First-principles data

(010) VCoSi surface (Pnma), 7.0 Å thick film; DFT-LDA; work function 4.98 eV
(100) Pb₂SnSe₃ surface (Immm), 8.5 Å thick film; HSE06 hybrid DFT; calculated direct gap Eg,dir 1.540 eV; vs experiment: Pb2SnSe3 (alloy, Fm-3m): band gap 0.1 eV (film, doped, 2 K, infrared Landau-level magneto-spectroscopy)
Bi₂Te₂Se (R3m); HSE06@PBE; calculated largest gap near EF 0.802 eV; calculated ε(lowest unoccupied) − ε(highest occupied) 0.802 eV; vs experiment: Bi2Te2Se (tetradymite, rhombohedral, R-3m): band gap 0.26 eV (powder, 300 K, diffuse reflectance FT-IR)
(010) PdNiSi₂ surface (Pmn2₁), 10.7 Å thick film; GGA-PBEsol; work function 4.78 eV
PdCo2 (P63/mmc), (10-10) surface, 7.2 Å film; PET-OMat-S (machine-learned potential); surface energy 1.91 J m⁻²
Ga₂Al₃PSb₄ (Cm); r2SCAN meta-GGA; a 7.377 Å; unit-cell parameter b 4.259 Å; c lattice constant 17.57 Å
Li₂Cu₂SeTe (P4mm), point defect Br_Te, 1 in every 4 substituted; r2SCAN meta-GGA; a 3.931 Å; c lattice constant 6.786 Å; average distance from the dopant site to its 9 nearest neighbors 2.897 Å; lattice volume change on a per-atom basis -0.073 %
Al₂AsSb (R3m), neutral point defect Sb_Al (next to 3 As and 1 Sb), supercell of 28 atoms; r2SCAN meta-GGA; calculated largest gap near EF 0.823 eV; calculated ε(lowest unoccupied) − ε(highest occupied) 0.823 eV
TaReS2Te2 (Imm2); GGA-PBEsol; calculated Eg 0.00 eV
TiCoNiAl (P4mm); GGA-PBE; N(E) within ~0.2 eV of EF 0.915 states/eV per atom; average Fermi velocity 2.699 10⁵ m/s
HfVSi (P4/nmm); DFT-LDA; N(E) within ~0.4 eV of EF 0.492 states/eV per atom
Sn2S3Se (Pm); LDA (VWN); calculated Eg 0.78 eV
(010) CoCuAl₂ surface (Pmc2₁), 10.2 Å thick film; GGA-PBE; surface energy 1.58 J m⁻²
InGa₂Sb₃ (I4̄m2); PET-MAD-S 1.6 (machine-learned potential); isotropic shear modulus μ (Hill approximation) 25.45 GPa; E_Hill 64.33 GPa; stiffness matrix element C11 83.72 GPa; stiffness matrix element C12 17.67 GPa; stiffness matrix element C13 34.35 GPa; stiffness matrix element C33 68.37 GPa
TaNbWC₃ (I4mm); DFT-LDA; a 3.097 Å; c lattice constant 13.11 Å
(112̄0) Si₃CGe₂ surface (P3m1), 3.6 Å thick film; GGA-PBE; ionization potential 4.87 eV
BiSbSe₃ (R3m); PBE+D3(BJ); stiffness matrix element C44 29.90 GPa; Poisson's ratio (Voigt–Reuss–Hill average) 0.241
ScIn3N4 (Pm-3m); LAK; mixing energy relative to ScN and InN in the Fm3̄m structure 46.65 meV atom⁻¹
Pt₂SSe₂Te, two-dimensional (2D) nanosheet; DFT-LDA (remark: doubtful); E_vac − E_CBM 5.20 eV
Y₂Sc₃AlN₆ (C2/m); GGA-PBE (remark: doubtful: the gap is so narrow that the bands may be inverted); average electron effective mass 0.25 m_0
Bi₂IBr (C2/m); r2SCAN+D3(BJ); mean atomic volume 38.5 Å3/atom
TaMoSe₂Te₂ (P3m1), neutral point defect Te_Se (next to 3 Mo), 24-site supercell, all Δμ = 0 relative to the elemental phases; r2SCAN+rVV10; energy of formation 0.45 eV
SnSi₃ (P3m1), neutral point defect V_Si (next to 1 Si and 3 Sn), 36-atom simulation cell, Si-rich chemical potentials; GGA-PBEsol (remark: doubtful); energy of formation 0.76 eV
(010) MgBe₃O₄ surface (Cm), 7.1 Å thick film; GGA-PBE; E_vac − E_CBM 1.91 eV
Mo (Im-3m), (110) surface, 20.1 Å film; PW91; N(E) within ~0.2 eV of EF 0.793 states/eV per atom
(101̄0) wurtzite aluminum nitride surface (P6₃mc), 16.2 Å thick film; DFT-LDA; calculated Eg 2.77 eV; vs experiment: bulk AlN (P63mc): band gap 6.23 eV (300 K)
1T-PtSe2 (P-3m1); DFT-LDA; N(E) within ~0.2 eV of EF 0.249 states/eV per atom
(100) Si₂CGe surface (P4̄m2), 15.6 Å thick film; PBE+D3(BJ); work function 4.24 eV
(100) Y₂AlSi₂ surface (Immm), 6.1 Å thick film; GGA-PBEsol (remark: doubtful: it includes the strain energy of another functional's geometry); surface energy 1.64 J m⁻²
Tl₄Al₄P₄SbAs₃ (P3m1); PET-MAD-S 1.6 (machine-learned potential); highest zone-center phonon frequency of the computed cell 358.7 1/cm; mixing energy relative to TlAlPAs and TlAlPSb in the P3m1 structure 5.939 meV atom⁻¹
W₃PdGe₂Si₃ (Fmm2); GGA-PBE; N(E) within ~0.4 eV of EF 0.539 states/eV per atom
TaMoN₂ (Pmm2); revTPSS; N(E) within ~0.4 eV of EF 0.398 states/eV per atom